First-principles data

| formula | symmetry | case | theory | remark | result | lab value |
|---|---|---|---|---|---|---|
| SrF2 (111)/InSe (0001) [P-6m2] stack | - | - | r²SCAN+rVV10 | - | work of separation W_sep 0.303 J m-2; shortest nearest-neighbour distance across the interface 3.47 Å; interface dipole barrier 0.0177 eV | - |
| In0.8125Ga0.1875As0.875Sb0.125/Al0.875Ga0.125As0.125Sb0.875 heterojunction (substrate: InAs(001)) | - | - | HSE06 + SOC | - | CBM of Al0.875Ga0.125As0.125Sb0.875 relative to In0.8125Ga0.1875As0.875Sb0.125 1.34 eV; VBM of In0.8125Ga0.1875As0.875Sb0.125 relative to Al0.875Ga0.125As0.125Sb0.875 -0.0519 eV; theoretical energy gap of In0.8125Ga0.1875As0.875Sb0.125 0.177 eV; theoretical energy gap of Al0.875Ga0.125As0.125Sb0.875 1.47 eV | - |
| IrO2 (101)/cubic CuI (110) interface | - | - | r²SCAN+rVV10 with HSE06 band edges | this method failed a lab check: a barrier's change between two metals on one substrate | Schottky barrier Φn 1.72 eV; Schottky barrier Φp 0.838 eV | - |
| α-Ga2O3 | No. 167 | - | DFT (r2SCAN) | - | rigidity modulus 104 GPa; elastic modulus (E) 271 GPa | Ga2O3 (R-3c): Young's modulus = 283.4 GPa (film, (0001) face, nanoindentation); Ga2O3 (β, C2/m): shear modulus = 88 GPa (single crystal) |
| TaNiAl | Cmcm | - | DFT (r2SCAN) | - | net spin moment 0.20 μ_B/atom | - |
| RbCl (100)/Ca2SnO4 (010) stack, fit 3 | - | - | r²SCAN+rVV10 | - | work of separation W_sep 0.770 J m-2; shortest nearest-neighbour distance across the interface 2.63 Å; interface dipole barrier -0.223 eV | - |
| Be (0001)/Al5C3N (0001) interface | - | - | r²SCAN+rVV10 with HSE06 band edges | this method failed a lab check: a barrier's change between two metals on one substrate | Schottky barrier Φn 1.62 eV; Schottky barrier Φp 0.677 eV | - |
| P63/mmc Hf(0001) on Fm-3m CaF2(111) | - | - | r²SCAN+rVV10 with HSE06 band edges | this method failed a lab check: a barrier's change between two metals on one substrate | Schottky barrier Φn 2.01 eV; Schottky barrier Φp 7.48 eV | - |
| anatase-structured TiO2 (101)/Ir (001) interface | - | - | r²SCAN+rVV10 | this method failed a lab check: a work of adhesion's change between two substrates | work of separation W_sep 1.39 J m-2; work of adhesion (limited to the metal's work of cohesion) 1.39 J m-2; wetting angle 128 deg | - |
| Pm-3m ZrRu(100) on P63mc GaN(10-10) | - | - | r²SCAN+rVV10 with HSE06 band edges | this method failed a lab check: a barrier's change between two metals on one substrate | Schottky barrier Φn 1.14 eV; Schottky barrier Φp 2.06 eV | - |
| GeS (100)/MgS (100) stack | - | - | r²SCAN+rVV10 | - | work of separation W_sep 0.338 J m-2; shortest nearest-neighbour distance across the interface 3.07 Å; interface dipole barrier 0.258 eV | - |
| ZnCdOS | No. 29 | (010) surface plane | DFT (r2SCAN) | - | E_vac − E_VBM 5.95 eV | - |